Crystal & Space group & Case & Method & Volume per atom [A^3/atom] & lab value \\
\hline
ScInN2 & P3m1 & -2% biaxial strain in the (0001) plane & LDA & 14.3 & - \\
AlIn2Sb3 & I-4m2 & - & PBEsol & 32.8 & - \\
BaCd3F8 & Pm-3m & - & PET-OMAD-S (machine-learned potential) & 14.5 & - \\
BiNaTe2 & R-3m & - & LDA & 30.7 & - \\
rocksalt barium selenide & - & -0.5% biaxial strain parallel to (001) & r²SCAN+D4 & 36.1 & unstrained BaSe (Fm-3m): volume 35.94 Å³/atom (diffraction) \\
MoTaCN & P4/mmm & - & LDA & 10.2 & - \\
2H-silicon carbide & - & starting from the wurtzite structure & RPBE & 10.7 & volume 10.34 Å³/atom (diffraction) \\
IrScSi3 & I4mm & - & PET-MAD-S 1.6 (machine-learned potential) & 16.1 & - \\
cubic BAs & F-43m & +1.2% biaxial strain in the (001) plane & PBEsol & 13.9 & unstrained BAs (F-43m): volume 13.63 Å³/atom (diffraction) \\
CsCl-type ruthenium aluminide & - & under an applied pressure of 12 GPa & PET-OMAD-S (machine-learned potential) & 12.5 & RuAl (Pm-3m) at ambient pressure: volume 13.39 Å³/atom (diffraction) \\
C15 Zn2Zr & Fd-3m & - & WC & 16.0 & volume 16.86 Å³/atom (diffraction) \\
hexagonal titanium diboride & - & - & PBE & 8.5 & volume 8.55 Å³/atom (diffraction) \\
cristobalite-type boron arsenate & I-4 & under an applied pressure of 6 GPa & PBE & 10.9 & BAsO4 (I-4) at ambient pressure: volume 11.26 Å³/atom (diffraction) \\
AsB2Sb & P-4m2 & - & PBEsol & 15.6 & - \\
MoSi4W & Cmmm & - & PBEsol & 13.3 & - \\
N4Ti3Zr & P4/mmm & - & GFN1-xTB (tight binding) & 9.5 & - \\